Computed values

Formula, Space group, Case, Theory, Remark, CBM depth below vacuum [eV], experimental value
B1 In1 P2 (11-20), "R3m, no. 160", 5.4 Å film, DFT (PBEsol), -, 4.1, -
Al6 As2 P1 Sb3 (010), "Cm, no. 8", 12.5 Å film, DFT (PBE), -, 4.3, -
Sb2 Se1 Te2, "R3m, no. 160", "isolated sheet, 1 layer", HSE06@PBE, doubtful, 3.8, -
Bi1 Sb1 Se1 Te2, "P2_1/m, no. 11", "isolated sheet, 1 layer", PBEsol+D3(BJ), -, 4.5, -
Al2 As1 P1 (11-20), "R3m, no. 160", 7.9 Å film, vdW-DF-cx, -, 4.2, -
A-type Lu2O3 (0001), -, 11.5 Å film, DFT (r2SCAN), -, 2.4, Lu2O3 (Ia-3): electron affinity = 2 eV
corundum-type Ga2O3 (10-11), -, 6.3 Å film, PBE+D3, -, 5.2, Ga2O3 (C2/m): electron affinity = 4 eV (approximate)
BaSrCl4, P4/mmm, "(101) surface, 12.3 Å film", DFT (r2SCAN), -, 1.6, -
lonsdaleite (C), -, "(10-11) surface, 4.8 Å film, hydrogen-capped", DFT (PBE), -, 0.9, -
Ga2SeS, P-3m1, "sheet, 2 layers", HSE06@PBE, -, 3.4, -
Pt1 S4 Sn1, "C2/m, no. 12", "isolated sheet, 4 layers", PBE+D3(BJ), -, 5.1, -
chalcopyrite CuInSe2, I-42d, "(110) surface, 12.2 Å film", DFT (PBEsol), -, 4.5, "CuInSe2 (chalcopyrite, I-42d): electron affinity = 4.58 eV (300 K)"
cotunnite-type CaH2 (010), "Pnma, no. 62", 5.3 Å film, DFT (LDA), -, 1.6, -
Ga1 In1 O4 Zn1 (11-20), "R3m, no. 160", 6.6 Å film, PBE+D3(BJ), -, 4.7, -
Al1 As1 Ga1 Sb1 (11-20), "P3m1, no. 156", 4.2 Å film, DFT (PBEsol), -, 3.9, -
S2 Sn1 (001), "Fd-3m, no. 227", 10.5 Å film, revPBE+D3, -, 4.9, "S2 Sn1 (2H polytype, hexagonal layered, P-3m1): electron affinity = 4.16 eV (single crystal, (001) face, 300 K, IPES and XPS secondary electron cut-off)"
HfZrO4, I41/a, "(110) surface, 3.6 Å film", RPBE, -, 2.1, -
Cd1 S1 (11-20), "P6_3/mmc, no. 194", 3.8 Å film, r²SCAN+D3(BJ), -, 4.2, Cd1 S1 (P63mc): electron affinity = 4.5 eV
Al2 Ga1 N1 P2 (100), "Imm2, no. 44", 5.4 Å film, AM05, -, 4.7, -
monoclinic InSe, "C2/m, no. 12", "isolated sheet, 3 layers", r²SCAN+D4, -, 3.9, "InSe (layered, R3m): electron affinity = 4.45 eV (few layers)"
Pt1 S2, "P-3m1, no. 164", "isolated sheet, 3 layers", DFT (PBE), -, 4.6, -
zinc-blende GaN, F-43m, "(110) surface, 8.0 Å film", DFT (PBEsol), -, 4.3, GaN (P63mc): electron affinity = 4.11 eV
tetragonal CsHF2 (100), -, 12.2 Å film, HSE06@PBE, -, 0.9, -
SrH2, -, "(111) film, about 10 Å thick", WC, -, 2.5, -
Ag1 Al1 Te2 (11-20), "R-3m, no. 166", 8.2 Å film, PBE+D4, -, 3.4, -
Ga1 S1, "R-3m, no. 166", "isolated sheet, 1 layer", PBE+D3, -, 3.8, -
Al1 As1, -, "slab model of the (110) surface, about 14 Å thick, with Sb for the outermost As", HSE06@PBE, -, 4.2, -
Ti2SeS, Imm2, "(100) surface, 6.7 Å film", DFT (PBE), -, 3.8, -
HfSnS4, Imma, "(110) surface, 10.3 Å film", DFT (PBEsol), -, 5.1, -
Li2TaSbO6, R-3, "(11-20) surface, 5.2 Å film", PW91, -, 4.2, -
Hf1 O4 Ti1 (100), "I-4m2, no. 119", 5.9 Å film, PBEsol+U, -, 3.7, -
Al1 In2 Se3, -, isolated sheet, DFT (PBEsol), -, 4.0, -